Computed values

DD-r2SCANH gives ordered ZnS0.2Te0.8 in R3m (shear strain of +2.25% between the [11-20] and [0001] directions) a computed band gap of 1.67 eV.
HSE06 predicts that SrCuAgGeS3Se in P1 (remark: doubtful: it includes the strain energy of another functional's geometry) has an energy of mixing from SrAg2GeS3Se and SrCu2GeS3Se in the P1 structure of 3.317 meV/atom.
AM05 predicts that CuAu I (+2% [100] uniaxial strain) has a volume of 14.2 Å³ per atom. As measured, unstrained CuAu (P4/mmm) has a volume of 14.39 Å³/atom (diffraction).
PBEsol predicts that Zn2Ti3Si in P4/mmm has a formation energy of -0.36 eV per atom.
M06-SX gives HgRb2GeSe4 in I-42m ((100) biaxial strain, ε = -1.5%) a computed smallest direct gap of 2.982 eV.
r2SCAN predicts that RbBr2 in I4/mmm has a formation energy of -1.48 eV per atom.
PET-OMat-S (machine-learned potential) predicts that Ni4In5Sn3 in P-43m has a shear modulus (Hill average) of 35.42 GPa, a Young's modulus (Hill average) of 92.37 GPa, an elastic constant C11 of 131.4 GPa, an elastic constant C12 of 52.15 GPa, an elastic constant C44 of 32.86 GPa and a highest zone-centre vibration of the computed cell of 184.7 cm⁻¹.
HSE06 predicts that BaLaN in P4/nmm has a formation energy of -0.75 eV per atom.
PET-OMAD-S (machine-learned potential) gives In3Al3As2N3Sb in Cm a bulk modulus of 87 GPa.
HSE06 gives MoHgSr2O6 in I4/m a computed band gap of 2.86 eV.
PBEsol+D3 predicts that CdCl2-type magnesium chloride has a lowest optical phonon at the zone centre (negative if imaginary) of 163.3 cm⁻¹.
LDA gives Sr2SeH2 in I4/mmm (shear strain of +6.75% between the [110] and [001] directions) a lowest optical phonon at the zone centre (negative if imaginary) of 87.56 cm⁻¹, a mean electronic relative permittivity of 5.354 and a long-wavelength refractive index (mean over directions) of 2.314.